crystal	space group	system	theory	remark	result	expt.
monoclinic Fr2Tl3I5 (francium thallium iodide)	C2/m, monoclinic	(010) slab, 10.1 Å film	HSEsol	-	IP 5.37 eV	-
hexagonal Sc2Co3Si (scandium cobalt silicide)	P63/mmc, hexagonal	neutral missing scandium atom, 36-atom cell, from the pure elements	SevenNet-0 (machine-learned potential)	-	defect formation energy 2.47 eV	-
orthorhombic LaNi3Cu intermetallic	Imma, orthorhombic	neutral missing nickel atom (8-fold site), 30-atom cell	r2SCAN	-	D(E) averaged from about 0.4 eV below to about 0.4 eV above EF 0.793 states/eV per atom	-
In5Te2SeS2	R-3m	(11-20) surface, 8.3 Å film	rev-vdW-DF2	-	D(E) averaged from about 0.2 eV below to about 0.2 eV above EF 0.364 states/eV per atom	-
Cs2AgGaCl6	Fm-3m	(110) surface, 7.2 Å film	LDA	-	IP 6.74 eV	-
ZrICl	C2/m	-	r2SCAN+D3(BJ)	-	formation enthalpy -1.64 eV atom⁻¹	-
SrAl	P63/mmc	(10-10) surface, 3.9 Å film	PBEsol	-	mean NN distance 2.877 Å; z_max − z_min of the slab's atomic positions 3.921 Å; minimum atomic pair distance r_min 2.543 Å	-
TiTa2Te4	C2/m	(110) surface, 10.4 Å film	PBEsol	-	surface energy γ 0.82 J/m²	-
monoclinic ZrO2 (zirconium oxide)	C2/m, monoclinic	(110) slab, 9.0 Å film	HISS+SOC	-	calculated E_gap 6.62 eV	bulk ZrO2 (P21/c): band gap 5.5 eV
orthorhombic CoNiAl3 intermetallic	Imm2, orthorhombic	-	MACE-MPA-0 (machine-learned potential)	without LO-TO splitting	highest Γ-point phonon frequency 346 cm^-1	-
monoclinic Fe4Co3Ni3 intermetallic	Pm, monoclinic	neutral missing nickel atom (next to 4 Co, 6 Fe and 2 Ni), 40-atom cell, from the pure elements	r2SCAN	doubtful: the cells may differ in a second way, such as a distortion that only some of them made, so their differences needn't come from the stated change	defect formation energy 1.33 eV	-
orthorhombic V3C2 (vanadium carbide)	Cmcm, orthorhombic	-	r2SCAN	-	calculated density 6.035 g/cc; mean NN distance 2.000 Å; lattice constant a 2.923 Å; b-axis length 9.390 Å; c-axis length 7.091 Å; V–neighbour distance averaged over the 4 closest atoms 2.089 Å	-
SrMg2Zn2In2	R-3m	(11-20) surface, 6.9 Å film	GAM	doubtful	D(E) averaged from about 0.2 eV below to about 0.2 eV above EF 0.391 states/eV per atom	-
rhombohedral Zn2In2O5 (zinc indium oxide)	R3m, rhombohedral	(11-20) slab, 5.2 Å film	HSE06	-	IP 6.30 eV	-
Pd5Cu2Sb	C2/m	-	MS1	-	D(E) averaged from about 0.4 eV below to about 0.4 eV above EF 0.446 states/eV per atom	-
tetragonal YRh4CuGa2 intermetallic	P4/mmm, tetragonal	-	PBEsol	-	D(E) averaged from about 0.4 eV below to about 0.4 eV above EF 0.516 states/eV per atom	-